Simulation summary

With r2SCAN+rVV10, we obtain for ZnIn2Sb2Te [P3m1] a formation energy of -0.21 eV per atom. With r2SCAN, we obtain for Y4ZrSi [P-1] a largest atomic moment of 0.40 μB, a magnetisation of 0.00 T, a size of the spin polarisation at Fermi level of 1 % and a lead of parallel spins over the best other order of -45 meV per magnetic atom. Calculations on FeNi3 [P63/mmc] with r2SCAN yield a volume of 10.8 Å³ per atom. In experiments on FeNi3 (Pm-3m), the volume is 11.14 Å³/atom (diffraction). Calculations on MnVF7 [C2/m] with r2SCAN+U yield a bulk modulus of 27 GPa. With r2SCAN+rVV10, we obtain for Ag5TiS4 [P-1] a density of 6.46 g/cm³, an energy above competing phases of 49 meV/atom and a cohesive energy of 3.78 eV/atom. Calculations on the (331) surface of TaCo6Ga [Fm-3m] with r2SCAN yield a surface energy of 2.37 J/m². Calculations on Li3Mn8O16 [Pm] with r2SCAN+U yield a volume of 10.3 Å³ per atom. Calculations on Mn3Te2Cl4 [Pnnm] with HSE06 yield a computed least direct gap of 1.75 eV.